Simulation summary

Crystal & Symmetry & Method & Volume [Å³/atom] & lab value \\
\hline
Ag$_3$NiCoMnO$_6$ & C2, monoclinic & r2SCAN+U & 11 & - \\
AgTe$_2$ & P$\bar{3}$m1, trigonal & rev-vdW-DF2 & 27 & - \\
Pt$_2$Ga & I4/mmm, tetragonal & DFT-r2SCAN & 15 & Pt2Ga (Pmma): volume = 14.74 Å³/atom (diffraction) \\
HfW$_2$N$_4$ & Pnnm, orthorhombic & DFT-r2SCAN & 11 & - \\
Si$_2$OS$_3$ & R$\bar{3}$, rhombohedral & r2SCAN+rVV10 & 21 & - \\
Fe7O12 & Im-3 & DFT-r2SCAN & 10 & - \\
KAu$_{11}$Ga$_{20}$ & P4/mmm, tetragonal & r2SCAN+rVV10 & 19 & - \\
LiVWS4 & Pmma & r2SCAN+rVV10 & 16 & - \\
Ba$_6$Ga$_2$N$_6$H$_3$F & P$\bar{1}$, triclinic & SCAN & 18 & - \\
V$_2$Mo$_2$O$_{11}$ & C2/m, monoclinic & r2SCAN+U & 14 & - \\
Al4Ge3O12 & Pnma & DFT-HSE06 & 11 & - \\
Li$_6$SrCa$_6$ & Immm, orthorhombic & DFT-r2SCAN & 34 & - \\
hafnium carbodiimide (Hf(CN$_2$)$_2$) & Pbcn, orthorhombic & DFT-r2SCAN & 16 & - \\
Na$_3$Te$_2$I & P6$_3$/mmc, hexagonal & r2SCAN+rVV10 & 32 & - \\
Sc$_3$SiSe$_2$ & C2/m, monoclinic & DFT-r2SCAN & 21 & - \\
AlSiAsO$_5$ & P$\bar{1}$, triclinic & DFT-r2SCAN & 13 & - \\